Computed values

Formula, Space group, System, Theory, Remark, Result, experimental value
indium monoselenide, -, "atomically thin sheet, strained +3% along both in-plane axes", PBEsol, -, electron affinity 3.83 eV, -
ordered RuGe0.25Si0.75, R3, -, HSEsol, "doubtful: the step to a band edge, which was taken from another method's bands, may not hold here", calculated smallest direct gap 0.649 eV, -
Cu3Te2, P4mm, -, r²SCAN, -, lattice constant a 4.054 Å; lattice constant c 5.962 Å; density 7.554 g/cm³; mean distance to the nearest neighbour 2.621 Å, -
Sc6GaN7, Immm, +1% biaxial strain in the (100) plane, PBEsol, -, volume 11.1 Å³/atom, -
GeW2, I4/mmm, -, revPBE, -, density of states within about 0.2 eV of the Fermi level 0.843 states/eV per atom; mean Fermi velocity 3.989 10⁵ m/s, -
zirconium silicon telluride, P4/nmm, -, PBE+D3(BJ), -, elastic constant C44 67.68 GPa, -
lanthanum titanium trioxide, P3m1, -, LAK, doubtful: it includes the strain energy of another functional's geometry, energy of formation -3.18 eV/atom, -
Ca3BAsO3, P6_3/mmc, -, PBE, -, hole mass (harmonic mean over directions) 0.728 m_e; shear modulus (Hill average) 42.51 GPa; Young's modulus (Hill average) 104.2 GPa; elastic constant C11 147.8 GPa; elastic constant C12 41.72 GPa, -
ordered KPbP0.5Sb0.5, P3m1, -, PW91, doubtful: it includes the strain energy of another functional's geometry, energy of formation -0.30 eV/atom, -
Cu2PbSnS5, P3m1, under 0.5 GPa pressure, rev-vdW-DF2, -, volume 19.2 Å³/atom, -
LuTlAsCl, -, atomically thin sheet, r2SCAN+D4, doubtful, electron affinity 2.98 eV, -
GaPO4, I-4, -, r²SCAN, -, elastic constant C33 58.24 GPa; elastic constant C44 20.38 GPa; Poisson's ratio (Hill average) 0.196; longitudinal speed of sound in a polycrystal 4.147 km/s; transverse speed of sound in a polycrystal 2.550 km/s; elastic Debye temperature 340.6 K, -
TaZrS3Te, P3m1, -, PBE+D3(BJ), -, density of states within about 0.2 eV of the Fermi level 0.811 states/eV per atom, -
alpha-Si3N4, P31c, +1.5% shear strain between [11-20] and [0001], SevenNet-0 (machine-learned potential), -, energy relative to the unstrained cell 0.864 meV/atom; shear stress 1.727 GPa, -
La2ScFeO6, P4/mmm, -, SevenNet-l3i5 (machine-learned potential), -, volume 12.9 Å³/atom, -
Ru2PtIrSi4, Pm, -, MACE-MPA-0 (machine-learned potential), without LO-TO splitting, top optical phonon 403 cm-1, -
Bi2TiAlO6, P4/mmm, -, PBE, -, calculated band gap 0.00 eV, -
BiVAl2O6, R3, -, PBEsol, -, density of states within about 0.2 eV of the Fermi level 0.528 states/eV per atom; spin polarisation near the Fermi level 100 %; largest spin moment on one atom 1.790 μB, -
YScIn2N4, Cm, "biaxial ε∥ = -2%, (100) plane", PBE, -, "energy relative to the unstrained cell 12.69 meV/atom; mean in-plane stress, positive in tension -7.816 GPa", -
β-titanium, -, -, SCAN, -, volume 17.0 Å³/atom, "volume = 17.68 Å³/atom (298 K, diffraction)"
KCoHf2F11, C2/m, -, PBE+U, -, volume 15.5 Å³/atom, -
B2 VFe, -, "biaxial ε∥ = -1%, (001) plane", PBEsol, -, volume 11.4 Å³/atom, unstrained VFe (Pm-3m): volume = 12.32 Å³/atom (diffraction)
FeCoSi, P-3m1, -, PBE, -, volume 10.9 Å³/atom, -
ordered TlGaS0.75Se1.25, P3m1, -, PBE+D3(BJ), -, density 6.267 g/cm³; mean distance to the nearest neighbour 2.558 Å; lattice constant a 3.878 Å; lattice constant c 32.29 Å; mean distance from the Tl site to its 4 nearest neighbours 2.673 Å, -
MnB2, P6/mmm, +3% biaxial strain in the (0001) plane, PBEsol, -, volume 7.7 Å³/atom, unstrained MnB2 (P6/mmm): volume = 7.92 Å³/atom (diffraction)
Li2CuN, P3m1, uniaxial strain ∥ [11-20]: +3%, PBEsol, -, lattice constant a 3.627 Å; lattice constant c 7.493 Å; density 3.491 g/cm³; mean distance to the nearest neighbour 1.969 Å; shortest distance from Li to its first shell of neighbours 1.887 Å; longest distance from Li to its first shell of neighbours 2.507 Å, -
ordered BaHf0.5Zr0.5O3, P4/mmm, -, PBEsol, -, calculated band gap 3.23 eV, -
RuNi4Si10, R-3m, -, SevenNet-0 (machine-learned potential), -, energy of formation -0.39 eV/atom, -
ordered KTa0.5Nb0.5O3, C2, -, SevenNet-l3i5 (machine-learned potential), -, energy of formation -2.49 eV/atom, -
NbWO4, Cmmm, -, PBEsol, without LO-TO splitting, top optical phonon 706 cm-1, -
FeHI, P6_3/mmc, -, PBE, not the ground state; doubtful, volume 20.4 Å³/atom, -
HfMoCN, P3m1, -2.4% biaxial strain in the (0001) plane, PBEsol, -, volume 10.9 Å³/atom, -